First-principles data

Compound	Space group	System	Theory	Remark	Result	observed
intermetallic Sc₂TaCo	Imm2	-	r2SCAN+rVV10	-	volume 18.0 Å³ per atom	-
Yb₄SiSe₃	Cmmm	-	r2SCAN meta-GGA	doubtful: the average over energy may be far from the value at the Fermi level itself, and can even change the other way	density of states within about 0.4 eV of the Fermi level 6.288 states/eV per atom	-
Mg2RhAl3	R-3m	at 10 GPa	r2SCAN meta-GGA	-	change in volume -8.088 %	-
Hg₃STe₂	P1	-	MS0	-	mean electron mass 0.70 electron masses	-
SrAg₂GeS₃Se	P1	-	vdW-DF3-opt2	-	calculated band gap 0.19 eV	-
intermetallic Nb₇Cu	I4/mmm	-	PET-OMat-S (machine-learned potential)	-	elastic constant C44 13.17 GPa; Poisson's ratio (Hill average) 0.429; longitudinal speed of sound in a polycrystal 4.777 km/s; transverse speed of sound in a polycrystal 1.687 km/s; elastic Debye temperature 219.2 K	-
Pu2Pt2Sn	P4/mbm	-	LDA (VWN)	-	density of states within about 0.2 eV of the Fermi level 3.065 states/eV per atom; spin polarisation near the Fermi level 86.90 %; largest spin moment on one atom 4.756 μB	-
cobalt palladium platinum telluride (CoPd₂PtTe₆)	R-3	-	MACE-MPA-0 (machine-learned potential)	without LO-TO splitting	top optical phonon 181 cm⁻¹	-
Sb₄Ta₂O₁₁	P-1	+3% equibiaxial strain in (001), other strain components zero	r2SCAN meta-GGA	doubtful: a label or description may not fit the structure that was computed	longest distance from Sb to its first shell of neighbours 2.745 Å	-
Hf₄CN₂	P1	-	r2SCAN meta-GGA	-	density of states within about 0.4 eV of the Fermi level 0.273 states/eV per atom; energy relative to the C2/m order -36.04 meV/atom	-
WRh	Amm2	-	MACE-MPA-0 (machine-learned potential)	-	highest zone-centre vibration of the computed cell 193.1 cm⁻¹	-
intermetallic FeCu₃	I4/mmm	-	SevenNet-l3i5 (machine-learned potential)	-	shear modulus (Hill average) 40.83 GPa; Young's modulus (Hill average) 111.1 GPa; elastic constant C11 162.7 GPa; elastic constant C12 105.0 GPa; elastic constant C13 128.7 GPa; elastic constant C33 152.4 GPa	-
Cd₄ZnHgSe₅Te	Cm	ε_[001] = -3%, uniaxial	DFT (PBEsol)	-	volume 28.0 Å³ per atom	-
scandium tin selenide (Sc₂SnSe)	Cmcm	-	r2SCAN meta-GGA	-	density 5.371 g/cm³; mean distance to the nearest neighbour 2.728 Å; lattice constant a 4.033 Å; lattice constant b 21.67 Å; lattice constant c 4.070 Å; mean distance from the Sn site to its 9 nearest neighbours 2.998 Å	-
TiS2	Pa-3	-	DFT-LDA	-	volume 17.0 Å³ per atom	TiS2 (C2/m): volume = 39.12 Å³/atom (diffraction)
In₃GaAs₃P	P4/mmm	+1.2% isotropic strain within the (001) plane	DFT-LDA	-	density of states within about 0.2 eV of the Fermi level 0.574 states/eV per atom	-